Computed values

crystal, symmetry, case, measured, functional, remark, volume [Å³/atom]
TaTiSi₄, P2/c, 2/2 superlattice, -, SOGGA, -, 13.9
LaBrClI, Pm, 1/1 superlattice, -, DFT (r2SCAN), -, 32.4
PtAuAl, Cmme, 2/2 superlattice, -, DFT (PBEsol), -, 15.3
PdPtAuZn, P4/mmm, 2/2 superlattice, -, DFT (PBEsol), -, 15.0
Sc₃CuPt, P2/m, 1/1 superlattice, -, r2SCAN+SOC, -, 20.0
HgCu2SbS4, I-42m, -, -, WC, -, 21.6
Y₂PtAl, Amm2, -, -, PET-OMat-S (machine-learned potential), doubtful: it relaxed to a cell whose proportions differ from the given one's by over 8%, 23.7
La₂AuZnGe₂, P6̄m2, -, -, SOGGA, -, 22.6
zinc-blende silicon carbide, -, -, volume 10.35 Å³/atom (diffraction), DFT (r2SCAN), -, 10.3
θ-TaN, P-6m2, -, volume 10.78 Å³/atom (diffraction), DFT (PBEsol), -, 10.6
LiHg₂InSe₂S₂, C2, 1/1 superlattice, -, DFT (r2SCAN), -, 26.0
Y₃Sc₃Zn₂N₂, R3̄m, 1/1 superlattice, -, PET-MAD-S 1.6 (machine-learned potential), -, 19.0
TiSeS, Imma, 1/1 superlattice, -, DFT (PBEsol), -, 19.8
BaPbZn₂Sb₂F₂, P2₁/m, 2/2 superlattice, -, DFT (r2SCAN), -, 23.3
rock-salt PbSe, Fm-3m, -, "volume 28.45 Å³/atom (120 K, diffraction)", hybrid DFT (HSE06), -, 29.4
Cu₂AlInBr₈, C2, 2/2 superlattice, -, DFT (PBEsol), -, 29.9
LaYAu2O4, P-6m2, 2 + 2 superlattice, -, DFT (PBEsol), -, 17.6
In₄AlBP₂Bi₄, C222, 2/2 superlattice, -, DFT (PBEsol), -, 29.1
Sc₆HfZr, P1̄, 2/2 superlattice, -, DFT (PBEsol), -, 23.1
Cr3Si-type Mo₃Pt, -, -, volume 15.50 Å³/atom (diffraction), EAM (force field), -, 16.0
HfLi₂AgAuHg, Pc, 2/2 superlattice, -, DFT (r2SCAN), -, 17.9
Ag₃Al, Pmmn, -, -, DFT (r2SCAN), -, 16.6
CdInBiSe, R3m, -, -, DFT (PBEsol), -, 32.8
Zr₄CuP, P4/mcc, -, -, PET-OMat-S (machine-learned potential), -, 18.9
PtGaSi, P4/nmm, -, -, DFT (r2SCAN), -, 16.6
Ca₂ZrSiO₆, P4/mmm, 1/1 superlattice, -, BLYP, -, 12.3
NbFeNi₂, P4/mmm, -, -, DFT-LDA, -, 11.4
TiCoSi, Pnma, -, -, DFT (PBEsol), -, 12.6
Rb₄CuAgP₂, C2/m, 1/1 superlattice, -, DFT (r2SCAN), -, 30.3
K2Au4AsP, I-4, 1 + 1 superlattice, -, PET-OMat-S (machine-learned potential), -, 33.1
TlInSb₄, P6/mmm, 1/1 superlattice, -, DFT-LDA, -, 27.2
La₂ZrTiSiGe, P222, 2/2 superlattice, -, DFT (PBEsol), -, 23.1